Calculations on In2GaN3 (Imm2) with GFN1-xTB (tight binding) yield a V/N of 15.6 Å³ per atom.
Calculations on NbTiO$_{4}$ (I$\bar{4}$m2, #119) (uniaxial strain ∥ [100]: -0.75%) with PBE yield a V/N of 12.6 Å³ per atom.
With LDA, we obtain for SbBN2 (P-62m) a V/N of 11.8 Å³ per atom.
With PET-OMAD-S (machine-learned potential), we obtain for GaAl$_{2}$In$_{2}$Y$_{3}$N$_{8}$ (Cm, #8) (uniaxial strain ∥ [100]: +1.2%) a V/N of 12.0 Å³ per atom.
Calculations on Na2Cu2TeO6 (C2/m) (+0.5% uniaxial strain along [001]) with PBEsol yield a V/N of 12.5 Å³ per atom. In the lab, unstrained Na2Cu2TeO6 (C2/m) shows a volume of 12.23 Å³/atom (200 K, diffraction).
With MACE-MPA-0 (machine-learned potential), we obtain for Co9S8 (Fm-3m) (+0.75% biaxial strain in the (110) plane) a V/N of 14.0 Å³ per atom. Experimentally, unstrained Co9S8 (Fm-3m) has a volume of 14.39 Å³/atom (diffraction).
With PBEsol, we obtain for FeRu (Cm, #8) (under biaxial strain of -0.5% in the (001) plane) (remark: doubtful) a V/N of 11.7 Å³ per atom.
Calculations on Ba2BiTaO6 (C2/m) with MACE-MPA-0 (machine-learned potential) yield a V/N of 16.3 Å³ per atom.
Calculations on Ta$_{2}$YLuO$_{8}$ (P2, #3) with revPBE yield a V/N of 12.7 Å³ per atom.
Calculations on Nb$_{2}$Zr (Fmmm, #69) with PBE yield a V/N of 19.6 Å³ per atom.
Calculations on RuNiSi2 (Pmn21) with PBEsol yield a V/N of 12.7 Å³ per atom.
With r²SCAN, we obtain for WTiGe$_{2}$ (Pmm2, #25) a V/N of 15.6 Å³ per atom.
Calculations on Al$_{2}$CoIr (P4/mmm, #123) (uniaxial strain ∥ [001]: +3.6%) with CHGNet 0.3.0 (machine-learned potential) yield a V/N of 12.8 Å³ per atom.
With PBE, we obtain for NiAs-type MoN (P6$_{3}$/mmc, #194) (under biaxial strain of +0.5% in the (0001) plane) a V/N of 10.1 Å³ per atom. In the lab, unstrained MoN (P63mc) shows a volume of 10.01 Å³/atom (diffraction).
Calculations on Ni$_{2}$CaP$_{2}$ (I4/mmm, #139) with PBE yield a V/N of 14.5 Å³ per atom.
With SCAN, we obtain for MgO (Fm-3m) a V/N of 9.3 Å³ per atom. Experimentally, MgO (Fm-3m) has a volume of 9.34 Å³/atom (diffraction).